Calculated properties

Q: What does HSE give for S substituting for Br (next to 1 Mn) in Rb2MnBr4 [I4/mmm] (1 in 16)?
A: The calculated largest gap near EF is 2.463 eV, the calculated energy gap between occupied and unoccupied states is 1.207 eV, the net magnetic moment of the simulation cell (spin only) is 1 μ_B and the max. atomic spin moment ms is 4.627 μ_B.

Experimentally, SrGd2O4 (Pnma) has an ordered moment of 6.8 μB (for Gd, 1.6 K, powder neutron diffraction).
Q: What does HISS give for SrGd2O4 [Fd-3m, no. 227]?
A: The calculated largest gap near EF is 5.606 eV, the calculated energy gap between occupied and unoccupied states is 5.606 eV and the max. atomic spin moment ms is 6.931 μ_B.

Q: What does GGA-PBEsol give for Cs_K in KIBr6 [C2/m, no. 12] (1/4 substitution)?
A: The calculated largest gap near EF is 1.003 eV and the calculated energy gap between occupied and unoccupied states is 1.003 eV.

Task: estimate the HISS result for neutral V_Se (site 2 of 4) in Pb6SSe4Te [P1, no. 1] (36 atoms per supercell).
Answer: calculated largest gap near EF 0.633 eV and calculated energy gap between occupied and unoccupied states 0.633 eV

Q: What does HSE03 give for a neutral O vacancy in SrRuCoO6 [P312] (27-atom cell)?
A: The calculated largest gap near EF is 0.922 eV, the calculated energy gap between occupied and unoccupied states is 0.922 eV, the net magnetic moment of the simulation cell (spin only) is 5 μ_B and the max. atomic spin moment ms is 1.371 μ_B.

As measured, MgSe (zinc blende, F-43m) has a band gap of 4.05 eV (300 K).
Task: estimate the HSE result for MgSe [P4_2/mnm, no. 136].
Answer: calculated largest gap near EF 3.605 eV and calculated energy gap between occupied and unoccupied states 3.605 eV

Task: estimate the HSE06+D3(BJ) result for Sn3PtS6Se2 [P3m1].
Answer: calculated largest gap near EF 1.031 eV and calculated energy gap between occupied and unoccupied states 1.031 eV

Q: What does DD-r2SCANH give for ordered PbS0.75Se0.25 [Pmmm, no. 47]?
A: The calculated largest gap near EF is 0.804 eV and the calculated energy gap between occupied and unoccupied states is 0.804 eV.

Task: estimate the HISS result for Sb_Zn in Zn2HfO4 [C2/m, no. 12] (1/10 substitution).
Answer: calculated largest gap near EF 2.056 eV, calculated energy gap between occupied and unoccupied states 2.041 eV, net magnetic moment of the simulation cell (spin only) 1 μ_B and max. atomic spin moment ms 0.155 μ_B

Task: estimate the r²SCAN result for neutral Se_Te (site 1 of 3) in Pb7Se2Te5 [P-1, no. 2] (28 atoms per supercell).
Answer: calculated largest gap near EF 0.877 eV and calculated energy gap between occupied and unoccupied states 0.877 eV

Q: What does HSE give for Cu substituting for Cd (site 3 of 6) in Cd6ZnSTe6 [P1] (1 in 12)?
A: The calculated largest gap near EF is 1.273 eV and the calculated energy gap between occupied and unoccupied states is 0.000 eV.

Task: estimate the GGA-PBEsol result for neutral V_Mg (site 2 of 2) in Mg2AlBiO6 [R3, no. 146] (40 atoms per supercell).
Answer: calculated largest gap near EF 1.272 eV and calculated energy gap between occupied and unoccupied states 0.026 eV

Task: estimate the HSE result for Ag2HgBr4 [I-42m].
Answer: calculated largest gap near EF 2.526 eV and calculated energy gap between occupied and unoccupied states 2.526 eV

Measurements on CuGaS2 (I-42d) find a band gap of 2.5 eV (77 K, direct, A transition, E parallel c, wavelength derivative reflectivity).
Q: What does HLE16 give for chalcopyrite CuGaS2 [I-42d, no. 122]?
A: The calculated largest gap near EF is 1.987 eV and the calculated energy gap between occupied and unoccupied states is 1.987 eV.

Measurements on undoped ZnTe (cubic, F-43m) find a band gap of 2.26 eV (300 K).
Task: estimate the HSE result for Fe_Zn in ZnTe [P6_422, no. 181] (1/12 substitution).
Answer: calculated largest gap near EF 1.304 eV, calculated energy gap between occupied and unoccupied states 1.304 eV, net magnetic moment of the simulation cell (spin only) 4 μ_B and max. atomic spin moment ms 3.649 μ_B

Task: estimate the HSE06+D3(BJ) result for ordered In0.5Ga0.5S0.25Se0.75 [P1, no. 1].
Answer: calculated largest gap near EF 1.445 eV and calculated energy gap between occupied and unoccupied states 1.445 eV